Crystal	Space group	Theory	Formation enthalpy [eV atom⁻¹]	measured
K2TiSi4O11	I4, tetragonal	DFT-r2SCAN	-2.97	-
AgMgF5	P21/m, monoclinic	DFT-r2SCAN	-2.28	-
ZrGa3	Pm-3m, cubic	DFT-r2SCAN	-0.48	-
LuRu3B2	P6/mmm	DFT-PBEsol	-0.47	-
ThIrAs	P63/mmc, hexagonal	DFT-PBE	-1.06	-
vacancy-ordered double perovskite rubidium hexabromopalladate(IV)	-	r2SCAN+rVV10	-1.15	-
Cs2LiLuBr6	Fm-3m, cubic	r2SCAN+rVV10	-2.07	-
AlPO4 (aluminum orthophosphate)	C2221, orthorhombic	r2SCAN+rVV10	-2.87	AlPO4 (phase not stated): formation enthalpy -1733.8 kJ/mol (single crystal, 298 K)
gamma-palladium dichloride	-	HSE06+D3	-0.67	PdCl2 (phase not stated): formation enthalpy -171.5 kJ/mol, or -0.5925 eV/atom (298 K)
TaRuP	Pnma, orthorhombic	DFT-r2SCAN	-0.85	-
Rb3Ag3As2	R-3m, rhombohedral	r2SCAN+rVV10	-0.42	-
SrPd3As	P4mm, tetragonal	DFT-r2SCAN	-0.74	-
Heusler Co2TiAl	Fm-3m, cubic	DFT-r2SCAN	-0.60	formation enthalpy -220 kJ/mol, or -0.57 eV/atom (powder, 298 K, high-temperature direct synthesis calorimetry)
AgCuZrS3	Pmma, orthorhombic	DFT-HSE06	-0.98	-
Li3BN2 (lithium nitridoborate)	I4/mmm, tetragonal	r2SCAN+rVV10	-0.81	Li3BN2 (P42/mnm): formation enthalpy -534.5 kJ/mol (high-temperature oxide melt drop solution calorimetry)
NaBeAs	P63/mmc, hexagonal	DFT-HSE06	-0.48	-